Calculated properties

When Ga2Co5Mn [I4/mmm] is calculated with HSE06 hybrid DFT (remark: doubtful: it includes the strain energy of another functional's geometry), the formation energy is -0.17 eV/atom.

When the (10-11) surface of Ti2V2W3 [R-3m] (7.5 Å film) is calculated with DFT (PBEsol), the net magnetization is 0.26 μ_B/atom.

We ran WC on Y5Ru4Ga [P4/mmm] (remark: doubtful) and found that its electronic DOS in a window of about ±0.2 eV centered on the Fermi energy is 0.744 states/eV per atom.

We ran PET-OMat-S (machine-learned potential) on GaAlAg4 [P321] and found that its B0 is 86 GPa.

We ran r2SCAN+rVV10 on Fe4Pd5 [I4/mmm] and found that its electronic DOS in a window of about ±0.4 eV centered on the Fermi energy is 0.819 states/eV per atom, its spin polarization near the Fermi level is -66.08 % and its largest on-site spin moment is 3.292 Bohr magnetons.

When the (001) surface of orthorhombic CaGeO3 perovskite (7.9-Å-thick slab) is calculated with HSE06 hybrid DFT, the E_vac − E_CBM is 4.01 eV.

When the (100) surface of Ni7GaAs2 [I4/mmm] (5.4 Å film) is calculated with r2SCAN meta-GGA, the average nearest-neighbor distance is 2.326 Å and the shortest interatomic distance is 2.258 Å.

When WSr2O4 [Fmmm] is calculated with MS2, the electronic DOS in a window of about ±0.4 eV centered on the Fermi energy is 0.336 states/eV per atom.

In the lab, Au5Eu (P6/mmm) shows an ordered moment of 7 μB (single crystal, for Eu, 2 K, saturation magnetisation). We ran r2SCAN meta-GGA on Au5Eu [P6/mmm] and found that its electronic DOS in a window of about ±0.4 eV centered on the Fermi energy is 1.369 states/eV per atom, its spin polarization near the Fermi level is 77.84 % and its largest on-site spin moment is 6.523 Bohr magnetons.

When Ag3Au [Pnma] is calculated with HSE12, the electronic DOS in a window of about ±0.4 eV centered on the Fermi energy is 0.209 states/eV per atom.

When a sheet of CdSbI [P2_1/m] (2L) is calculated with HISS+SOC, the theoretical lowest direct band-gap energy E_dir is 1.023 eV.

We ran r2SCAN meta-GGA on Ni3Pd2Mn2Fe [P2/m] (remark: not the ground state) and found that its net magnetization is 1.74 μ_B/atom.

We ran r2SCAN+SOC on GaZn4Ca5 [P4/mmm] and found that its electronic DOS in a window of about ±0.2 eV centered on the Fermi energy is 0.593 states/eV per atom.

When Ni2TaP2 [P-3m1] is calculated with PET-OMat-S (machine-learned potential), the B0 is 184 GPa.

When the (101) surface of Sn4AuIr [P4/mmm] (11.3-Å-thick slab) is calculated with DFT (PBEsol), the surface formation energy is 0.61 J m⁻².

When P on the Se site in Cu3SbSe4 [P-43m] (site fraction 1/16) is calculated with HSE06 hybrid DFT, the electronic DOS in a window of about ±0.4 eV centered on the Fermi energy is 0.238 states/eV per atom.

We ran HSE06 hybrid DFT on AgYMg2 [Imm2] and found that its electronic DOS in a window of about ±0.4 eV centered on the Fermi energy is 0.485 states/eV per atom.

We ran HSE06 hybrid DFT on the (10-10) surface of Pd6Sn2Si [P-62m] (6.0 Å film) and found that its theoretical energy band gap is 0.00 eV.

When TlHoS2 [R-3m] is calculated with OFR2 (remark: not the ground state), the electronic DOS in a window of about ±0.2 eV centered on the Fermi energy is 0.818 states/eV per atom, the average Fermi velocity is 0.473 10⁵ m/s, the spin polarization near the Fermi level is -97.37 % and the largest on-site spin moment is 3.773 Bohr magnetons.

We ran HSE06 hybrid DFT on a neutral F interstitial in ferroelectric LiNbO3 [R3c] (40-atom cell) and found that its theoretical electronic gap between occupied and empty levels is 2.629 eV, its cell spin magnetic moment is 1 Bohr magnetons and its largest on-site spin moment is 0.486 Bohr magnetons.

When the (11-20) surface of CdYCsBr6 [P312] (14.3-Å-thick slab) is calculated with optB88-vdW, the E_vac − E_CBM is 4.05 eV.

We ran TASK on Re on the Sn site in Sn6SiO8 [F-43m] (doped with 8.33% rhenium) and found that its cell spin magnetic moment is 1 Bohr magnetons and its largest on-site spin moment is 1.011 Bohr magnetons.

We ran r2SCAN meta-GGA on the (10-10) surface of Mg3IrGa3Ge2 [P-62m] (17.7 Å film) and found that its surface formation energy is 0.82 J m⁻².

We ran r2SCAN meta-GGA on the (010) surface of Sn2Zn2Sr [P2_1/m] (4.5-Å-thick slab) and found that its average nearest-neighbor distance is 2.792 Å, its film thickness measured between the outermost atomic centers is 2.659 Å and its shortest interatomic distance is 2.653 Å.